- rhombohedral Cl1 O3 Rb1 (R3m, rhombohedral): DFT (PBE) lowest optical phonon frequency at Γ (imaginary shown as negative) 71.49 cm⁻¹, average high-frequency dielectric constant 2.298, zero-frequency electronic refractive index (directional average) 1.516, Δn (ne − no) -0.120 [expt.: refractive index 1.572 (powder, at 589 nm, in the basal plane, grain immersion in white light)]
- tetragonal Cu2 Pd1 Zr1 (P4/mmm, tetragonal): EAM (force field) lowest optical phonon frequency at Γ (imaginary shown as negative) 44.04 cm⁻¹
- cubic SrB₆ (strontium hexaboride) (Pm3̄m, cubic), uniaxial ε_[110] = -2.4%, ε⊥ = 0: DFT (PBEsol) lowest optical phonon frequency at Γ (imaginary shown as negative) 158.9 cm⁻¹
- cubic Ca2 P1 Sb1 Se6 (Fm3̄m, cubic): SevenNet-0 (machine-learned potential) lowest optical phonon frequency at Γ (imaginary shown as negative) -148.0 cm⁻¹
- rhombohedral Cd1 P1 Pb1 Sb1 (R3m, rhombohedral): PET-OMAD-S (machine-learned potential) lowest optical phonon frequency at Γ (imaginary shown as negative) 23.77 cm⁻¹
- tetragonal Al4 Sr1 (I4/mmm, tetragonal), (100) plane strained biaxially by +1.6%: r2SCAN meta-GGA lowest optical phonon frequency at Γ (imaginary shown as negative) 72.30 cm⁻¹
- orthorhombic As1 P1 Sn1 Zn1 (Pmm2, orthorhombic), +0.5% uniaxial deformation along [010]: PET-OMat-S (machine-learned potential) lowest optical phonon frequency at Γ (imaginary shown as negative) 67.91 cm⁻¹
- monoclinic ordered Ta₁.₅Nb₁.₅Br₈ (Cm, monoclinic): SevenNet-l3i5+D3(BJ) (machine-learned potential) lowest optical phonon frequency at Γ (imaginary shown as negative) 17.21 cm⁻¹
- Zn4Te3S (Cm): Stillinger-Weber (force field) lowest optical phonon frequency at Γ (imaginary shown as negative) 66.26 cm⁻¹
- trigonal HfO₂ (hafnium oxide) (P3̄m1, trigonal): PBE+D3(BJ) lowest optical phonon frequency at Γ (imaginary shown as negative) 265.5 cm⁻¹
- trigonal ordered Mg₀.₅Hg₀.₅Se (P3m1, trigonal), -2.25% uniaxial deformation along [11̄00]: SevenNet-l3i5 (machine-learned potential) lowest optical phonon frequency at Γ (imaginary shown as negative) 38.04 cm⁻¹
- AuLi2AsS4 (P-42m): SevenNet-l3i5 (machine-learned potential) lowest optical phonon frequency at Γ (imaginary shown as negative) -40.09 cm⁻¹
- Ni6MoSi6 (P6/mmm): PET-OMat-S (machine-learned potential) lowest optical phonon frequency at Γ (imaginary shown as negative) -60.29 cm⁻¹
- tetragonal ordered Li₃OCl₀.₅Br₀.₅ (P4/mmm, tetragonal), +3.6% uniaxial deformation along [001]: DFT (PBE) lowest optical phonon frequency at Γ (imaginary shown as negative) 104.4 cm⁻¹, average high-frequency dielectric constant 3.367, zero-frequency electronic refractive index (directional average) 1.835, Δn (ne − no) 0.008
- InBNSb (P3m1): PBE+D3(BJ) lowest optical phonon frequency at Γ (imaginary shown as negative) 65.96 cm⁻¹
- RhCo (P-6m2), +3% biaxial strain in the (0001) plane: DFT (PBEsol) lowest optical phonon frequency at Γ (imaginary shown as negative) 160.3 cm⁻¹
- HgS (P63mc), +0.75% biaxial strain in the (0001) plane: PET-MAD-S 1.6 (machine-learned potential) lowest optical phonon frequency at Γ (imaginary shown as negative) 18.32 cm⁻¹
- hexagonal Te4 V3 (P6₃/m, hexagonal): MACE-MPA-0 (machine-learned potential) (remark: doubtful: it relaxed to a cell whose proportions differ from the given one's by over 8%) lowest optical phonon frequency at Γ (imaginary shown as negative) 47.81 cm⁻¹
- trigonal ordered In₀.₇₅Ga₀.₂₅Te₀.₅Se₀.₅ (P3m1, trigonal): PET-OMAD-S+D3(BJ) (machine-learned potential) lowest optical phonon frequency at Γ (imaginary shown as negative) 21.63 cm⁻¹
- rhombohedral GdGaO₃ (gadolinium orthogallate) (R3c, rhombohedral): MACE-MPA-0 (machine-learned potential) lowest optical phonon frequency at Γ (imaginary shown as negative) 103.8 cm⁻¹
- orthorhombic Ti1 W1 (Cmmm, orthorhombic): PET-OMAD-S (machine-learned potential) lowest optical phonon frequency at Γ (imaginary shown as negative) 131.7 cm⁻¹
- cubic Ta1 Ti1 W2 (F4̄3m, cubic): DFT (PBEsol) lowest optical phonon frequency at Γ (imaginary shown as negative) 146.7 cm⁻¹
- CdBr2, sheet, +0.75% biaxial strain in its plane: r2SCAN meta-GGA lowest optical phonon frequency at Γ (imaginary shown as negative) 74.96 cm⁻¹
- hexagonal BN (boron nitride) (P6̄m2, hexagonal), (0001) plane strained biaxially by -1.6%: r²SCAN+rVV10 lowest optical phonon frequency at Γ (imaginary shown as negative) 53.91 cm⁻¹
- trigonal Al2 N1 P1 (P3m1, trigonal), +1.2% uniaxial deformation along [11̄00]: PW91 (remark: doubtful: the k-mesh, or the interpolation on it, may be too coarse) lowest optical phonon frequency at Γ (imaginary shown as negative) 147.5 cm⁻¹
- trigonal ordered Sn₀.₂Si₀.₈C (P3m1, trigonal): GFN1-xTB (tight binding) lowest optical phonon frequency at Γ (imaginary shown as negative) 87.95 cm⁻¹
- monoclinic C4 Cr1 Hf2 Zr1 (C2/m, monoclinic): PET-OMat-S (machine-learned potential) lowest optical phonon frequency at Γ (imaginary shown as negative) 94.22 cm⁻¹
- cubic Li1 Pt1 Si1 (F4̄3m, cubic), (001) plane strained biaxially by +2%: AM05 lowest optical phonon frequency at Γ (imaginary shown as negative) 253.8 cm⁻¹
- half-Heusler NbCoSb: vdW-DF2 lowest optical phonon frequency at Γ (imaginary shown as negative) 160.2 cm⁻¹
- orthorhombic Cd2 Hg1 S2 Se1 (Imm2, orthorhombic): DFT (PBEsol) lowest optical phonon frequency at Γ (imaginary shown as negative) 29.82 cm⁻¹
- rhombohedral As1 Bi1 Se2 Te1 (R3m, rhombohedral), in the BiSbSe₂Te lattice: PBE+D3(BJ) lowest optical phonon frequency at Γ (imaginary shown as negative) 12.63 cm⁻¹
- rock-salt titanium carbide, +1% uniaxial deformation along [001]: DFT (PBEsol) lowest optical phonon frequency at Γ (imaginary shown as negative) 515.3 cm⁻¹